crystal & space group & theory & result & experiment \\
\hline
tetragonal Cu$_{3}$Ru$_{2}$ & I4/mmm, #139 & MACE-MPA-0 (machine-learned potential) & elastic constant C44 102.1 GPa; Poisson's ratio (Hill average) 0.355; longitudinal speed of sound in a polycrystal 5.026 km/s; transverse speed of sound in a polycrystal 2.383 km/s; elastic Debye temperature 341.7 K & - \\
tetragonal CdKRbTe$_{2}$ & I-4m2, #119 & WC & energy of formation -0.72 eV per atom & - \\
tetragonal SnNi$_{2}$ & P4/nmm, #129 & LDA & energy of formation -0.21 eV per atom & - \\
stibnite Sb2S3 & Pnma & HSE06+D3(BJ) & calculated band gap 1.83 eV & band gap = 1.7 eV (orthorhombic stibnite, single crystal, optical absorption) \\